First-principles data

Task: estimate the WC result for trigonal Fe2N (diiron nitride) in P-3m1, #164 (remark: doubtful: it includes the strain energy of another functional's geometry).
Answer: energy difference ΔE with respect to the P-31m phase 134.8 meV atom⁻¹

Task: estimate the PET-OMAD-S (machine-learned potential) result for SnGeSi4C4 in Cm (at 12 GPa).
Answer: V/N 12.2 Å³/atom

Task: estimate the PBEsol result for Zr2Ti2W3N7 in R3m (on the lattice of Zr2Ti2Cr3N7).
Answer: electronic density of states near the Fermi level (within about 0.4 eV) 0.428 states/eV per atom

Task: estimate the rVV10 result for In3PAs2 in Immm.
Answer: E_f -0.01 eV/atom

Q: What does vdW-DF3-opt2 give for orthorhombic Cu2LaSi in Cmcm, #63?
A: The electronic density of states near the Fermi level (within about 0.2 eV) is 0.547 states/eV per atom.

Task: estimate the PBEsol result for ErFeGa5 in P4/mmm.
Answer: V/N 16.4 Å³/atom

Q: What does r2SCAN give for Cu2Ag in I4/mmm?
A: The V/N is 13.5 Å³/atom.

Q: What does r2SCAN give for rhombohedral TaZrHfTe6 in R3, #146?
A: The electronic density of states near the Fermi level (within about 0.2 eV) is 0.485 states/eV per atom.

Q: What does HSE06 give for monoclinic AuSb3O6 in P2/m, #10 (at 5 GPa)?
A: The theoretical smallest direct gap is 1.748 eV.

Task: estimate the LDA result for Mo3VSe8 in P-6m2.
Answer: magnetic moment 0.04 μB/atom

Task: estimate the rVV10 result for C14H8Hg2I4S6 in P-1 (+0.75% biaxial strain in the (001) plane).
Answer: electron effective mass m* 1.98 m_0

Task: estimate the AM05 result for tetragonal MnYSb2 in P4/nmm, #129.
Answer: electronic density of states near the Fermi level (within about 0.2 eV) 0.863 states/eV per atom and largest atomic spin magnetic moment 3.290 μ_B

Task: estimate the r²SCAN+rVV10 result for TiRuFeGe in F-43m.
Answer: E_f -0.53 eV/atom

Q: What does PBEsol give for tetragonal CdTa2 in I4/mmm, #139?
A: The electronic density of states near the Fermi level (within about 0.2 eV) is 1.117 states/eV per atom and the mean carrier speed at the Fermi energy is 3.141 10⁵ m/s.

Q: What does mTASK give for cubic Ga2Fe6N in Fm-3m, #225?
A: The magnetic moment is 1.82 μB/atom.

Task: estimate the SevenNet-0 (machine-learned potential) result for BaMg4GeSi2 in P4/mmm.
Answer: lowest optical phonon frequency at Γ (imaginary shown as negative) 54.06 cm-1

Task: estimate the BLYP result for tetragonal Rh3Mn2In in P4/mmm, #123.
Answer: electronic density of states near the Fermi level (within about 0.2 eV) 0.629 states/eV per atom, spin polarization near the Fermi level 70.99 % and largest atomic spin magnetic moment 3.411 μ_B

Q: What does r²SCAN+D3(BJ) give for triclinic C4Cl4S3 in P-1, #2?
A: The lattice constant a is 7.524 Å, the lattice parameter b is 7.873 Å, the c is 8.577 Å, the ρ_calc is 2.083 g/cm^3 and the mean nearest-neighbor separation is 1.656 Å.

Task: estimate the LDA result for trigonal TaVCTe2 in P3m1, #156.
Answer: electronic density of states near the Fermi level (within about 0.2 eV) 0.391 states/eV per atom

Q: What does PBEsol give for GeSe2 in Fdd2 (+2.4% biaxial strain in the (100) plane)?
A: The V/N is 29.7 Å³/atom.

Q: What does PET-OMat-S (machine-learned potential) give for Co6HfTaTiSi6 in Fmm2?
A: The V/N is 13.0 Å³/atom.

Task: estimate the SOGGA result for cubic MnCrVGe in F-43m, #216 (remark: doubtful).
Answer: E_f -0.26 eV/atom

Task: estimate the HSE06+D3(BJ) result for orthorhombic C5H6IN3O2 in P2_12_12_1, #19 (at 1 GPa).
Answer: V/N 11.3 Å³/atom
In experiments on C5H6IN3O2 (P212121) at ambient pressure, the volume is 12.28 Å³/atom (173 K, diffraction).

Q: What does MACE-MPA-0 (machine-learned potential) give for hexagonal In9Ir2Ca in P6/mmm, #191?
A: The isotropic shear modulus μ (Hill approximation) is 16.19 GPa, the Hill Young's modulus E_H is 44.24 GPa, the elastic constant C11 is 89.37 GPa, the elastic constant C12 is 67.97 GPa, the elastic constant C13 is 38.67 GPa and the elastic constant C33 is 57.79 GPa.

Task: estimate the HSEsol result for trigonal In3Ir2Co in P-3m1, #164 (on the lattice of CoNi2In3).
Answer: magnetic moment 0.26 μB/atom

Q: What does PET-OMAD-S (machine-learned potential) give for monoclinic GaIn3PdSr in Cm, #8 (-0.5% uniaxial strain along [010])?
A: The strain-induced change in total energy is 0.092 meV atom⁻¹ and the applied uniaxial stress (σ > 0 for tension) is -0.248 GPa.

Task: estimate the MACE-MPA-0 (machine-learned potential) result for cubic GaV2S4 in Fd-3m, #227 (remark: not the ground state).
Answer: V/N 18.2 Å³/atom

Task: estimate the r2SCAN result for orthorhombic NiFe7 in Pmmm, #47.
Answer: E_f -0.04 eV/atom

Task: estimate the PBEsol result for hexagonal SnSc3O2 in P6_3/mmc, #194.
Answer: B_0 132 GPa

Q: What does PBEsol give for tetragonal Pt12CuMnTa2 in I4/mmm, #139?
A: The V/N is 14.9 Å³/atom.

Q: What does HSE06+BSE give for monoclinic Na5HF4 in C2/m, #12 (+1% biaxial strain in the (010) plane, other dimensions held)?
A: The binding energy of the first direct exciton is 1.888 eV, the photon energy of the first optically allowed exciton resonance is 4.667 eV and the refractive index at λ = 589 nm from the Bethe–Salpeter equation is 1.526.

Q: What does AM05+SOC give for cubic SnAuSb in F-43m, #216 (remark: doubtful)?
A: The electronic density of states near the Fermi level (within about 0.2 eV) is 0.336 states/eV per atom.